compound & space group & system & experimental value & method & remark & result \\
\hline
BaMg2Sb2 (barium magnesium antimonide) & P-3m1, #164 & - & - & HSE06 with spin-orbit coupling where it matters, at 300 K & - & m*_DOS,h (HSE06) 0.40 mₑ \\
KTlS (potassium thallium sulfide) & P2_1/m, #11 & (10-1) facet & - & r2SCAN+rVV10 & - & surface formation energy 0.24 J/m^2 \\
Na-Mg-Sn compound Na2MgSn & P6_3/mmc, #194 & - & - & optB86b-vdW & - & magnetization M 0.00 μB per atom \\
Ni2CuSi4 (nickel copper silicide) & R-3m, #166 & - & - & DFT-r2SCAN & - & average volume per atom 13.2 Å^3/atom \\
MgS & F-43m & Ag on Mg's site & - & the study of a defect (r2SCAN, against HSE06's band edges, with one trapped carrier's self-interaction removed) & - & defect formation energy (DFE) with EF at the center of the band gap, under defect-favoring growth conditions 0.51 eV \\
SrGa2As2 (strontium gallium arsenide) & P2/m, #10 & (001) facet & - & r2SCAN+rVV10 & - & surface formation energy 0.63 J/m^2 \\
AsInO3 & R3m, #160 & - & - & DFT-HSE06 & - & computed band-gap energy 4.47 eV \\
BaSrTi2O6 & P4/mmm & (201) surface & - & r2SCAN+rVV10 & - & surface formation energy 1.43 J/m^2 \\
La6BiS4 & Cmcm & (001) surface, another cut & - & r2SCAN+rVV10 & - & surface formation energy 0.94 J/m^2 \\
Hf-Ir compound HfIr & P2_1/m, #11 & (11-1) facet & - & DFT-r2SCAN & - & workfunction 4.18 eV \\
Y5Ti3N8 (yttrium titanium nitride) & R-3m, #166 & - & - & DFT-r2SCAN & - & shear modulus G 145 GPa; Young's modulus 352 GPa \\
Sn2O3 (tin sesquioxide) & R-3, #148 & (0001) facet & - & r2SCAN+rVV10 & - & surface formation energy 0.13 J/m^2 \\
CuC4NH3I & P-1 & - & band gap = 2.28 eV (powder, diffuse reflectance) & DFT-r2SCAN & - & computed band-gap energy 0.91 eV \\
CGaTa2 MAX phase & P6_3/mmc, #194 & - & - & DFT-r2SCAN & - & average volume per atom 14.2 Å^3/atom \\
Mg-Pt-Au compound Mg7Pt2Au2 & Imm2, #44 & (013) facet & - & DFT-r2SCAN & - & surface formation energy 1.04 J/m^2 \\
Zn5In2Te8 (zinc indium telluride) & I-4m2, #119 & - & - & DFT-r2SCAN & - & B0 39 GPa \\
Zn2SnSe4 (zinc tin selenide) & I-42m, #121 & - & - & DFT-r2SCAN & - & magnetization M 0.00 μB per atom \\
Cu2BeSiTe4 & I-42m & (112) surface & - & DFT-r2SCAN & may be polar & surface formation energy 0.45 J/m^2 \\
Al8Ge (aluminum germanide) & I4/mmm, #139 & Ge_i defect & - & DFT-r2SCAN & - & excess volume of the cell with one added Ge atom over the pristine cell 33.3 Å^3; difference in total cell magnetic moment (with minus without one interstitial Ge atom) 0.00 Bohr magnetons \\
BCuF5 & C2/c, #15 & - & - & DFT-r2SCAN & - & B0 24 GPa \\
rock salt scandium phosphide & Fm-3m, #225 & - & - & DFT-r2SCAN & - & B0 103 GPa \\
Ag4Hg3Sn2Se9 & Cm & carriers: holes & - & DFT-HSE06 & - & smallest principal hole effective mass (HSE06) 0.20 mₑ; mh* in the heaviest direction (HSE06) 4.47 mₑ; assured hole density-of-states effective mass (HSE06) 0.80 mₑ; hole Fermi surface complexity factor (HSE06) 2.2; assured Nv*K* for holes (HSE06) 2.2; HSE06 minimum direct VB1–VB2 splitting near the VBM 0.06 eV \\
CdZnSn2As4 (cadmium zinc tin arsenide) & I-4, #82 & Al_Zn defect & - & a hydrogen-like model (on r2SCAN's band mass) & a hydrogen-like estimate & HSE06 energy separation between the deepest defect level and the nearest band edge 0.00 eV; HSE06 aluminum donor ionization energy 0.00 eV \\
C24FMo24V24 & P31m, #157 & non-spin-polarized & - & DFT-r2SCAN & - & E_f -0.34 eV atom⁻¹ \\
Be8P16Si4Sn3W & I-4, #82 & - & - & DFT-r2SCAN & - & E_f -0.29 eV atom⁻¹ \\
Sr19In8N7 (strontium indium nitride) & Fm-3m, #225 & - & - & r2SCAN+rVV10 & - & magnetization M 0.00 μB per atom \\
In2AlP3 (indium aluminum phosphide) & Imm2, #44 & (010) facet, against: InP & - & band alignment in DD-RSH-CAM (as a correction to r2SCAN) & - & DD-RSH-CAM conduction band offset relative to InP 0.67 eV; hole injection barrier from InP (DD-RSH-CAM) 0.16 eV; lower of the electron and hole barriers from InP calculated with DD-RSH-CAM 0.16 eV \\
Li2BrCl & P3m1 & - & - & an optimally tuned hybrid with spin-orbit coupling & - & computed band-gap energy 8.44 eV \\
CaIn2O4 & Fd-3m & (100) surface, another cut & - & DFT-r2SCAN & - & surface formation energy 1.10 J/m^2 \\
Li-Ag-Al compound Li2Ag6Al & P4_2/mnm, #136 & - & - & DFT-r2SCAN & - & E_f -0.14 eV atom⁻¹ \\
ThHf3N5 (thorium hafnium nitride) & Cmcm, #63 & - & - & DFT-HSE06 & - & computed band-gap energy 0.00 eV \\
Li-Mg-Cu compound Li2Mg2Cu & R-3m, #166 & (11-20) facet & - & DFT (LDA) & - & workfunction 3.85 eV \\